Calculated properties

Formula, Space group, System, Functional, Remark, Result, measured
tetragonal Na4SnS4, #114, -, r2SCAN+rVV10, -, theoretical density 2.69 g/cm³; energy above the lowest-energy combination of other phases -26 meV atom⁻¹; cohesive energy of the solid 3.41 eV per atom, density = 2.64 g/cm³ (tetragonal)
KMnSb, P4/nmm, -, PBE, -, net magnetization 0.00 Bohr magnetons per atom, -
tetragonal CaV4O9, #85, -, r2SCAN+U, the magnetic order is undecided, maximum local magnetic moment 0.70 μB; saturation magnetization 0.00 T; E(lowest non-FM order) − E(FM) -3 meV per magnetic atom, -
AgBaSeF, P4/nmm, -, r²SCAN, -, formation energy per atom -2.28 eV per atom, -
rhombohedral InAlS3, #160, -, r2SCAN+rVV10, -, net magnetization 0.00 Bohr magnetons per atom, -
tetragonal LiTlZn2O4, #121, -, r²SCAN, -, shear modulus μ 28 GPa; E 78 GPa, -
Cs4MgBi2, R-3m, -, r2SCAN+rVV10, -, formation energy per atom -0.50 eV per atom, -
cubic ordered Zr0.5Ti0.5Co, #225, -, r²SCAN, -, formation energy per atom -0.32 eV per atom, -
hexagonal TiPtGa, #194, -, PBE, -, volume 15.5 Å³/atom, -
rhombohedral Ni3GeBiS2, #166, -, r²SCAN, -, net magnetization 0.00 Bohr magnetons per atom, -
tetragonal Lu3BiPd2N3, #123, -, PBE, -, volume 15.5 Å³/atom, -
SmMoTe5, P-1, -, "the Hubbard-I limit (on PBEsol, with multiplets scaled to measurement)", -, mean lanthanide oxidation state in the Hubbard-I limit 3; E(empty 4f) − EF 1.18 eV, -
tetragonal NaNiRhAs2, #119, without spin polarization, r²SCAN, -, calculated energy band gap 0.00 eV, -
orthorhombic SnI2F2, #64, -, HSE06, -, calculated smallest direct gap 1.34 eV, -
tetragonal Rb4VP2H2, #139, -, r²SCAN, -, theoretical density 2.50 g/cm³; cohesive energy of the solid 2.57 eV per atom; density of states at the Fermi energy 0.023 per eV per atom, -
monoclinic LiCuP2O6, #15, -, HSE06, -, calculated energy band gap 4.23 eV, -
orthorhombic SrHgCdF6, #44, -, HSE06, -, calculated energy band gap 4.58 eV, -
cubic Rh3Sb, #221, -, r²SCAN, -, net magnetization 0.00 Bohr magnetons per atom, -
Li2WO4-IV, -, -, HSE06, -, calculated smallest direct gap 5.58 eV, -
cubic Rb2TlAlF6, #225, -, HSE06, -, formation energy per atom -3.04 eV per atom, -
cubic PaScRu2, #225, -, r²SCAN, -, volume 18.4 Å³/atom, -
tetragonal Sr5Co2Fe2O11, #139, -, r²SCAN, -, volume 13.2 Å³/atom, -
orthorhombic Ba2IBrF2, #51, -, HSEsol, -, formation energy per atom -3.21 eV per atom, -
fcc CrH2, -, without spin polarization, PBE, -, shear modulus μ 103 GPa; E 264 GPa, -
trigonal EuGaGe, #164, -, r²SCAN, -, formation energy per atom -0.69 eV per atom, -
orthorhombic KNaSe, #62, -, HSE06, -, volume 28.2 Å³/atom, volume = 28.00 Å³/atom (diffraction)
tetragonal RbNa2CuS2, #139, -, HSE06, -, calculated smallest direct gap 3.55 eV, -
NaLi2VO4, I-42m, -, r2SCAN+D3, -, net magnetization 0.00 Bohr magnetons per atom, -
tetragonal Rb2Lu9Se9, #139, -, "the learned potential PET-MAD, at its own relaxed structure and not DFT's", -, MLIP-optimized volume 26.54 Å³/atom; ML-potential formation energy at its own relaxed geometry -1.601 eV per atom; energy above hull (E_hull) from relaxation with only a machine learning interatomic potential 110 meV atom⁻¹, -
KIF6, R3, -, r²SCAN, -, net magnetization 0.00 Bohr magnetons per atom, -
monoclinic Na(HF)2F·H2O, #9, start: r²SCAN, GW (G0W0 from r2SCAN), -, calculated energy band gap 11.21 eV, -
tetragonal Cs2NaAuBr6, #139, -, HSEsol, -, net magnetization 0.00 Bohr magnetons per atom, -